Simulation summary

With DFT-LDA, we obtain for a two-dimensional (2D) nanosheet of WMoSe4 (space group Pmmn) (2 layers) a conduction band minimum below the vacuum level of 4.1 eV.
Calculations on CrB-type calcium monosilicide (space group Cmcm) with PW91 yield a density of electronic states g(E) within roughly 0.2 eV on either side of the Fermi level of 0.449 states/eV per atom.
With DFT (PBEsol), we obtain for NbTaSi2 (space group Pmm2) an a-axis lattice constant of 3.220 Å, a b lattice parameter of 4.000 Å and a lattice parameter c of 4.849 Å.
Calculations on a (11-20) slab of magnesium germanium nitride (MgGeN2) (space group P3m1) (6.4 Å film) with HSE06 hybrid DFT yield a conduction band minimum below the vacuum level of 3.6 eV.
With SevenNet-0 (machine-learned potential), we obtain for In2GaAl3P3N3 (space group Cm) a bulk modulus B_0 of 82 GPa.
With DFT (PBEsol), we obtain for the (001) surface of α-cristobalite SiO2 (space group P41212) (5.3 Å film) a calculated min. direct gap of 3.396 eV. In experiments on bulk SiO2 (P42/mnm), the optical gap is 8.75 eV (single crystal, 290 K, optical absorption threshold).
Calculations on a two-dimensional (2D) nanosheet of PbSiCTe with DFT (PBE) (remark: doubtful) yield a conduction band minimum below the vacuum level of 3.7 eV.
With revPBE, we obtain for the TiTaSiGe(100) surface (space group Pmn21) (3.5 Å film) a density of electronic states g(E) within roughly 0.2 eV on either side of the Fermi level of 1.137 states/eV per atom.
Calculations on neutral ruthenium on the aluminum site (Ru_Al) in RuCuAl4 (space group P4/mmm) (24-atom cell, from the pure elements) with DFT (PBEsol) yield an E_form of 0.8 eV.
With PBE+D3(BJ), we obtain for a (10-10) slab of aluminum nitride (AlN) (13.5 Å film) a conduction band minimum below the vacuum level of 2.9 eV. As measured, AlN (P63mc) has an electron affinity of 1.9 eV.
With DFT-LDA, we obtain for germanium disulfide (GeS2) (space group P3221) an a-axis lattice constant of 5.701 Å, a lattice parameter c of 6.878 Å, a calculated density of 3.519 g/cc, a mean nearest-neighbour distance of 2.227 Å and a minimum interatomic distance of 2.227 Å. When GeS2 (orthorhombic, Fdd2) is measured, the density is 3.01 g/cm³ (298 K).
With DFT (PBE), we obtain for the Co2Pd(11-20) surface (space group P-3m1) (5.3 Å film) a density of electronic states g(E) within roughly 0.2 eV on either side of the Fermi level of 1.080 states/eV per atom, a spin polarisation of the electronic states near the Fermi level of -74.78 % and a highest spin magnetic moment among all atomic sites of 1.933 μB.